Crystal & Space group & Case & Theory & Volume per atom [A^3/atom] & measured \\
\hline
trigonal Ag₂ZnSiH₈ & P3m1 & - & PBE+D3(BJ) & 13.4 & - \\
tetragonal YScAlN₃ & I4mm & - & PBEsol & 11.7 & - \\
monoclinic scandium tantalate & Pc & - & SevenNet-l3i5 (machine-learned potential) & 11.3 & - \\
1:2 ordered perovskite barium magnesium niobate & - & under uniaxial strain of -3.6% in the [0001] direction & SevenNet-l3i5 (machine-learned potential) & 14.0 & unstrained Ba3MgNb2O9 (P-3m1): volume 13.65 Å³/atom (diffraction) \\